First-principles data

According to r2SCAN, ScMnAsO (space group P4/nmm) (-0.5% biaxial strain in the (001) plane) has a volume per atom of 15 Å3/atom.

According to PET-MAD-S 1.6 (machine-learned potential), YScAu2Ga2 (space group C2/m) has a volume per atom of 19 Å3/atom.

At the HSE06 level, HfFeIrTl (space group F-43m) shows a volume per atom of 16 Å3/atom.

At the MS-B86bl level, In4As3Sb (space group P-4m2) shows a volume per atom of 31 Å3/atom.

According to PET-OMat-S (machine-learned potential), Al5N2P2As (space group R3m) has a volume per atom of 17 Å3/atom.

According to GFN1-xTB (tight binding), Ga7P5As2 (space group R3m) has a volume per atom of 23 Å3/atom.

At the HSE06 level, Ca2MgAg (space group Cmmm) shows a volume per atom of 29 Å3/atom.

At the r2SCAN level, BaSrCuO2Se (space group I4/mmm) (+0.5% biaxial strain in the (001) plane) shows a volume per atom of 19 Å3/atom.

In the lab, Cr2N (P-31m) shows a volume of 9.97 Å³/atom (diffraction). According to PET-MAD-S 1.6 (machine-learned potential), dichromium nitride (space group P63/mmc) has a volume per atom of 9 Å3/atom.

According to SevenNet-l3i5 (machine-learned potential), La3TaO7 (space group C2221) has a volume per atom of 16 Å3/atom.

According to HSE03, Ge2SSe (space group I41/amd) (at 2 GPa) has a volume per atom of 20 Å3/atom.

At the PET-OMat-S (machine-learned potential) level, LaYO2Te (space group I4mm) shows a volume per atom of 21 Å3/atom.

According to r2SCAN, BeZnSe2 (space group P-4m2) has a volume per atom of 20 Å3/atom.

When unstrained SrAl4O7 (C2/c) is measured, the volume is 13.03 Å³/atom (diffraction). At the CHGNet 0.3.0+D3(BJ) (machine-learned potential) level, strontium dialuminate (space group C2/c) (+2% biaxial strain in the (001) plane) shows a volume per atom of 14 Å3/atom.

At the r2SCAN level, Ge3SeTe2 (space group P3m1) (+1.2% biaxial strain in the (0001) plane) shows a volume per atom of 27 Å3/atom.

At the PET-MAD-S 1.6 (machine-learned potential) level, Fr2CsAuF6 (space group Fm-3m) shows a volume per atom of 23 Å3/atom.